Simulation summary

| formula | symmetry | case | expt. | functional | remark | result |
|---|---|---|---|---|---|---|
| Mg2Hg2ZnS5 | Cm | - | - | r2SCAN+D3(BJ)-ATM | doubtful: it includes the strain energy of another functional's geometry | ΔHf -1.0 eV per atom |
| ScInN2 | P3m1 | uniaxial [1-100] strain of -3% | - | PET-OMat-S (machine-learned potential) | - | elastic strain energy 6.121 meV atom⁻¹; uniaxial stress σ (positive in tension) -4.138 GPa |
| SiO2 | I-42d | +2% uniaxial strain along [110] | unstrained SiO2 (P3221): volume 12.56 Å³/atom (diffraction) | non-SCC DFTB (tight binding) | - | mean atomic volume 14 Å³ per atom |
| α-GeSe | Pnma | uniaxial [010] strain of +1% | - | rVV10 | - | lowest q = 0 optical phonon frequency ν_opt (minus sign if imaginary) 22.01 cm⁻¹ |
| Ca3AuAl3Ge2 | P-62m | - | - | r2SCAN+SOC | - | calculated VBM–CBM gap 0.0 eV |
| RuCoAl | Cmcm | - | - | r2SCAN | - | net magnetization 0.9 μB per atom |
| AuIrTe2 | R-3m | - | - | PET-OMat-S (machine-learned potential) | - | mean atomic volume 28 Å³ per atom |
| YRuIr | Imma | - | - | PET-OMAD-S (machine-learned potential) | - | compression modulus 186 GPa |